DFT results

* ScNi2Au (P4/mmm), neutral Au_Sc, 32-atom supercell, referenced to the pure elements: PBEsol formation enthalpy 2.1 eV
* TiNbCo8Al2 (P3m1): BEEF-vdW density of states N(E) averaged over approximately E_F ± 0.4 eV 1.252 states/eV per atom, spin polarization near the Fermi level -31.59 %, largest on-site spin moment 1.331 Bohr magnetons
* Zr10Ga6N (P-31m): PBEsol C33 146.9 GPa, C44 69.38 GPa, Voigt-Reuss-Hill Poisson ratio ν_VRH 0.286, longitudinal sound velocity v_l (polycrystalline) 5.341 km s⁻¹, polycrystalline transverse sound velocity 2.922 km s⁻¹, elastic-constant Debye temperature T_D 367.6 K
* Mg2LaY2 (Cmcm): HSE06 theoretical E_g 0.0 eV
* ScFe4Ga (F-43m): r2SCAN+rVV10 density of states N(E) averaged over approximately E_F ± 0.4 eV 0.773 states/eV per atom, spin polarization near the Fermi level -35.47 %, largest on-site spin moment 2.553 Bohr magnetons
* Lu4C3 (I-43d): PBEsol CBM effective mass 0.10 m_0
* (100) TaNb6Mo2 surface (C2/m), thickness t = 19.5 Å: r2SCAN+SOC (remark: doubtful: it includes the strain energy of another functional's geometry) surface energy 2.9 J/m^2
* PbHfO3 (R-3), (11-20) surface, 5.6 Å film: HSE06 theoretical minimum direct band gap 4.087 eV; vs expt.: bulk PbHfO3 (perovskite, Pbam): band gap = 3.4 eV (optical measurement)
* (11-20) TaNb2VN4 surface (P-6m2), thickness t = 7.2 Å: r²SCAN (remark: doubtful) net magnetic moment μ 0.0 μB/atom
* Ti3VSi2Ge2 (Pmmm), neutral Ge vacancy, 32-atom cell: r²SCAN mean outward NN displacement Δr around the defect -0.056 Å, maximum host-atom displacement Δr_max 0.168 Å
* LaIrAl3 (I4mm), Gd_La, substituted fraction x = 1/5: PET-OMat-S (machine-learned potential) substitution energy 0.2 eV
* rock-salt InAs (Fm-3m): LDA density of states N(E) averaged over approximately E_F ± 0.4 eV 0.516 states/eV per atom
* ScPoBr (Pmmn): r2SCAN+D3(BJ) (remark: doubtful) hole eff. mass (directional harmonic avg.) 0.301 m_0
* Ga2Al2NP3 (R3m): SevenNet-0+D3(BJ) (machine-learned potential) bulk modulus B_0 93 GPa
* BaSrIn2P2 (Imma): SCAN+rVV10 (remark: doubtful: it includes the strain energy of another functional's geometry) enthalpy of mixing ΔH_mix from the P4/nmm end members SrInP and BaInP 13.18 meV/atom
* (100) Mo3IrPt2 surface (P2/m), thickness t = 14.6 Å: r²SCAN mean nearest-neighbor separation 2.699 Å, geometric slab thickness excluding atomic radii 12.87 Å, shortest interatomic distance d_min 2.645 Å
* WCoPt2 (Cmcm): optPBE-vdW net magnetic moment μ 0.1 μB/atom
* (101) Ti4Ru5Si surface (P4/mmm), thickness t = 11.9 Å: SCAN+rVV10 WF 3.7 eV
* FeNiSe4 (C2/m), Mn_Ni, substituted fraction x = 1/6: rVV10 density of states N(E) averaged over approximately E_F ± 0.4 eV 0.728 states/eV per atom, spin polarization near the Fermi level -40.62 %, total magnetization of the cell 11.11 Bohr magnetons, largest on-site spin moment 2.755 Bohr magnetons
* Hg2ZnSTe2 (Cm), Sb_Te (site 2 of 4), substituted fraction x = 1/12: SevenNet-0 (machine-learned potential) substitution energy 0.4 eV
* (11-20) Ca2Cu2PAs surface (P-6m2), thickness t = 8.1 Å: PBEsol surface energy 1.2 J/m^2
* CsNaPtAs2 (Cmcm), (100) surface, 13.6 Å film: PBEsol E_vac − E_CBM 2.4 eV
* Mg2CdZn3S6 (Cm), neutral Vac_Zn (site 1 of 3), 48-atom host supercell: r2SCAN0 theoretical maximum gap around the Fermi energy 3.065 eV, total magnetization of the cell 2 Bohr magnetons, largest on-site spin moment 0.460 Bohr magnetons
* (001) Sr3Cu2Ge3 surface (Cmcm), thickness t = 7.9 Å: WC density of states N(E) averaged over approximately E_F ± 0.2 eV 0.949 states/eV per atom
* Cu2ZnSnSe3Te (Cm), Mg_Zn, substituted fraction x = 1/4: PET-OMat-S (machine-learned potential) substitution energy -0.9 eV
* (001) ScNbGe surface (P4/nmm), thickness t = 22.1 Å: HSE06 density of states N(E) averaged over approximately E_F ± 0.2 eV 0.730 states/eV per atom
* (100) CsRb4F5 surface (C2/m), thickness t = 5.8 Å: optPBE-vdW (remark: doubtful: it includes the strain energy of another functional's geometry) surface energy 0.6 J/m^2
* PdCu5Ag3 (Imm2): r²SCAN density of states N(E) averaged over approximately E_F ± 0.4 eV 0.270 states/eV per atom, enthalpy of mixing ΔH_mix from the I4/mmm end members PdCu8 and PdAg8 90.38 meV/atom
* Hf4S5Te3 (Pm): r2SCAN+D3(BJ) density of states N(E) averaged over approximately E_F ± 0.4 eV 0.113 states/eV per atom
* (110) GaAlBi2 surface (I-42d), thickness t = 6.7 Å: HSE06 theoretical minimum direct band gap 0.676 eV
* Y6GeTe3Se2 (C2/m): PBEsol density of states N(E) averaged over approximately E_F ± 0.4 eV 0.399 states/eV per atom
* Ca2Rh3As (R-3m), neutral Vac_Rh, 24-atom supercell, referenced to the pure elements: r2SCAN+D3(BJ)-ATM formation enthalpy 1.3 eV